Simulation summary

Crystal  Space group  System  Method  Result  experiment
B4C  No. 8  -  r2SCAN  κL along a at room temperature (BTE, r2SCAN) 148.56 W/(m·K); component of the lattice thermal conductivity tensor along b at room temperature (DFT-r2SCAN, BTE) 152.75 W/(m·K); κph ∥ c (300 K, BTE, r2SCAN) 152.26 W/(m·K); thermal-conductivity-weighted median phonon mean free path at room temperature from r2SCAN BTE calculations 393.8 nm; isotope-pure κph at room temperature, averaged over directions (BTE, r2SCAN) 176.29 W/(m·K); τ_4ph⁻¹/τ_tot⁻¹ for heat-carrying modes (r2SCAN-BTE, T = 300 K) 0.8 %  B4C (rhombohedral, R-3m): thermal conductivity = 29 W/(m K) (293 K)
Zn3SeS2  No. 9  (1 0 1) slab  r2SCAN+rVV10  surface formation energy 0.64 J/m2  -
GdB2C2  No. 127  -  r2SCAN, at 300 K with vibrations  equilibrium volume at room temperature (r2SCAN + phonons) 10.58 Å3/atom  -
Gd3Y13O24  No. 1  -  r2SCAN, with HSE06's ε∞  ω_max(Γ) with LO–TO splitting 623 cm-1  -
TlCuZrSe3  No. 63  -  HSE06  calculated smallest direct gap 1.09 eV  -
Heusler Rh2MnSn  No. 225  (1 1 1) slab  r2SCAN  surface formation energy 1.80 J/m2  -
RuIr2Te6  No. 12  (2 0 -1) slab  r2SCAN  vacuum work function 5.06 eV  -
tetragonal SrSi2  -  -  r2SCAN  cell volume per atom 22.8 Å3/atom  volume = 22.63 Å³/atom (diffraction)
Be(OH)2  No. 19  -  G₀W₀@r2SCAN  G0W0 onset of fast impact ionisation for electrons 16.32 eV; calculated G0W0 band gap used for the impact ionization rates 9.40 eV; G0W0 onset of fast hole-initiated impact ionisation 18.1 eV; G0W0 quasiparticle lifetime of electrons 15 eV above the conduction band minimum 16.24 fs  -
A-site-ordered perovskite YMn3Al4O12  -  -  r2SCAN+U  highest magnetic moment on any atom 3.37 Bohr magnetons; magnetization 0.00 T; min(E_non-FM) − EFM -12 meV per magnetic atom  -
chalcopyrite ZnSiP2  -  -  strained cells' levels (r2SCAN, without spin-orbit coupling)  valence-band deformation potential 1.7 eV  -
Y2HfO5  No. 63  -  Boltzmann equation in r2SCAN  ratio of coherence conductivity κc to total lattice thermal conductivity κL at room temperature (BTE with the r2SCAN functional) 3.36 %; κph anisotropy ratio (max/min, 300 K, r2SCAN-BTE) 1.60; minimum over directions of the lattice thermal conductivity κl at room temperature from r2SCAN Boltzmann transport 7.32 W/(m·K); average phonon linewidth-to-frequency ratio at room temperature from the Boltzmann transport equation with r2SCAN 1.70 %; lattice thermal conductivity (κxx + κyy + κzz)/3 at room temperature (r2SCAN, BTE) 10.11 W/(m·K); r2SCAN orientationally averaged lattice thermal conductivity κ_lat for 20 nm grains at room temperature 3.77 W/(m·K)  -
Tl2Cu2SnS4  No. 72  -  r2SCAN+rVV10  cell volume per atom 22.4 Å3/atom  volume = 22.58 Å³/atom (175 K, diffraction)
Hf3C2N  No. 164  (10-13) slab  r2SCAN  surface formation energy 2.17 J/m2  -
tau-MnAl  -  (1 1 0) slab  r2SCAN  vacuum work function 4.55 eV  -
PbPr2Se4  I-42d  (110) surface  r2SCAN+rVV10  surface formation energy 0.73 J/m2  -
Th3Sb2As2  I213  -  r2SCAN+rVV10  bulk elastic modulus 94 GPa  -
YSc(BO3)2  No. 148  -  r2SCAN with independent particles and HSE06's gap, at 589 nm  refractive-index anisotropy Δn at 589 nm (when below the direct energy gap) 0.057; real part of the refractive index at 589 nm (provided the direct gap exceeds the photon energy) 1.79  -
AgCuSe2  No. 14  -  HSE06  calculated energy band gap 0.80 eV  -
AsTe  No. 225  -  r2SCAN  ΔEf 0.15 eV/atom  -
Zr6MnZn5  No. 71  (1 1 0) slab, NM calculation  r2SCAN  vacuum work function 3.78 eV  -
CrB-type ZrAl  Cmcm  -  r2SCAN  ratio of the two largest principal plasma energies (smaller/larger) 0.58; solar absorptance αs (flat surface) 48 %; visible light transmittance of a film 10 nm thick 30.2 %; −ε1/ε2 at 555 nm 0.00; R(555 nm) 46 %; difference in reflectivity between polarization directions at a wavelength of 555 nm 10 points  -
alpha-PbO2  Pbcn  -  r2SCAN  G-modulus 46 GPa; modulus of elasticity in tension 123 GPa  -
NbCuGe  P4/nmm  -  r2SCAN  ΔEf -0.34 eV/atom  -
Sc3ZrO  No. 8  compare: mixture  PBEsol against the same mixture relaxed again  E(compound) − E(competing-phase mixture) in PBEsol 0.0 meV atom⁻¹  -
MgSnAsP  I212121  -  r2SCANh, of the electrons alone, at long wavelengths  birefringence 0.102; real part of the refractive index 2.889  -
BaCaAg  No. 14  -  r2SCAN, from the optical spectrum  ħω_p (Drude) 2.42 eV  -
AgMgInSe3  No. 8  -  DD-r2SCANH with spin-orbit coupling  lowest direct band-to-band transition energy minus band gap in DD-r2SCANH 0.02 eV  -
hexagonal perovskite Ba5Nb4O15  -  -  r2SCAN, harmonic  frequency of the lowest-lying optic mode at the Brillouin-zone centre (r²SCAN, imaginary taken as negative) 66 cm-1; ω_max(Γ) (r2SCAN, no LO-TO splitting) 849 cm-1; lowest phonon frequency at cell-doubling wave vectors from r2SCAN (negative values denote imaginary modes) 35 cm-1; most negative vibrational frequency with the r2SCAN meta-GGA (0 if all frequencies are real) 0 cm-1; maximum phonon energy ħω_max (r²SCAN) 855 cm-1; r²SCAN mean phonon frequency 309 cm-1  -
Ba2ZnSe3  No. 62  -  HSE06  aa component of the lattice thermal conductivity tensor at room temperature (phonon Boltzmann equation, DFT-HSE06) 0.80 W/(m·K); b-axis lattice thermal conductivity at room temperature (HSE06, phonon BTE) 1.63 W/(m·K); c-axis lattice thermal conductivity at room temperature from the Boltzmann transport equation with HSE06 0.86 W/(m·K); phonon mean free path at 50% cumulative lattice thermal conductivity at room temperature (BTE, HSE06) 14.3 nm; isotropic average of κl at room temperature in the absence of isotopic disorder (HSE06 Boltzmann transport calculation) 1.11 W/(m·K); Γ_4ph/Γ_total of heat-carrying modes (300 K, BTE, HSE06) 8.1 %  -
Lu3Al  No. 194  (10-13) slab  r2SCAN  surface formation energy 1.27 J/m2  -
Cu2GeTe2S  No. 36  -  r2SCAN  cell volume per atom 23.8 Å3/atom  -